monoclinic CsScS$_2$ [#15] by HSE06 hybrid DFT -> atomic volume 37.4 Å³/atom
tetragonal VNi$_8$ [#139] by r2SCAN+rVV10 -> atomic volume 10.5 Å³/atom
orthorhombic K$_4$CoO$_2$I [#71] by r2SCAN meta-GGA -> atomic volume 31.7 Å³/atom
orthorhombic Ta$_9$Rh$_2$B$_8$ [#71] by DFT (PBE) -> atomic volume 12.0 Å³/atom
tetragonal UPS [#129] by r2SCAN meta-GGA -> atomic volume 20.0 Å³/atom; vs lab value: volume = 19.34 Å³/atom (diffraction)
Ba2Mn4GeP3 [P4/mmm] by r2SCAN meta-GGA -> atomic volume 21.6 Å³/atom
NaAlS2 [Pna21] by r2SCAN+rVV10 -> atomic volume 22.2 Å³/atom
tetragonal TlLaSe$_4$ [#125] by r2SCAN+rVV10 -> atomic volume 28.3 Å³/atom
trigonal Li$_3$Ni$_4$Ge$_2$ [#164] by r2SCAN meta-GGA -> atomic volume 11.4 Å³/atom
cubic Cs$_2$CuIr(CN)$_6$ [#225] by r2SCAN+rVV10 -> atomic volume 18.9 Å³/atom
tetragonal NaMn$_2$SbTe [#109] by HSE06 hybrid DFT -> atomic volume 28.8 Å³/atom
trigonal TlPt$_2$Se$_3$ [#164] by DFT (PBE) -> atomic volume 25.4 Å³/atom
rhombohedral NiV(BO$_3$)$_2$ [#148] by r2SCAN+U -> atomic volume 8.8 Å³/atom
monoclinic Na$_2$ZrSe$_3$ [#12] by r2SCAN meta-GGA -> atomic volume 24.0 Å³/atom; vs lab value: volume = 23.81 Å³/atom (diffraction)
triclinic V$_5$Si$_2$O$_{13}$ [#1] by r2SCAN+U -> atomic volume 10.5 Å³/atom
monoclinic SrAg$_2$Br$_4$ [#12] by HSEsol -> atomic volume 31.1 Å³/atom
tetragonal Pd$_4$Ge [#87] by DFT (PBE) -> atomic volume 15.3 Å³/atom
tetragonal CsGaCl$_4$ [#114] by DFT (PBE) -> atomic volume 38.8 Å³/atom; vs lab value: CsGaCl4 (Pnma): volume = 31.91 Å³/atom (diffraction)
hexagonal TmAlCO [#186] by r2SCAN meta-GGA -> atomic volume 12.8 Å³/atom
tetragonal Cs$_2$CrBr$_4$ [#123] by r2SCAN+U+rVV10 -> atomic volume 41.9 Å³/atom
scheelite SrWO$_4$ [#88] by r2SCAN+rVV10 -> atomic volume 14.4 Å³/atom
orthorhombic Li$_2$BaAs [#59] by r2SCAN+rVV10 -> atomic volume 24.1 Å³/atom
Hg2Cd3S4Cl2 [Cm] by r2SCAN+rVV10 -> atomic volume 26.7 Å³/atom
monoclinic As$_3$PO$_2$S$_4$ [#11] by r2SCAN+D4 -> atomic volume 22.9 Å³/atom
cubic RbAu [#221] by r2SCAN meta-GGA -> atomic volume 34.4 Å³/atom; vs lab value: volume = 34.64 Å³/atom (diffraction)
tetragonal ScMnPd$_2$ [#131] by r2SCAN meta-GGA -> atomic volume 16.4 Å³/atom
tetragonal NaMoF$_4$ [#109] by r2SCAN meta-GGA -> atomic volume 13.8 Å³/atom
Ca3Mg3N4 [Pm] by r2SCAN+rVV10 -> atomic volume 14.0 Å³/atom
hexagonal SmAgGe [#186] by DFT (PBE) -> atomic volume 22.3 Å³/atom
hexagonal YTiO$_3$ [#194] by optB86b-vdW -> atomic volume 12.7 Å³/atom; vs lab value: YTiO3 (Pnma): volume = 11.47 Å³/atom (127 K, diffraction)
hexagonal Ti$_2$TaC$_2$ [#194] by r2SCAN meta-GGA -> atomic volume 12.4 Å³/atom
Rb2CuSb [Cmcm] by HSEsol -> atomic volume 35.2 Å³/atom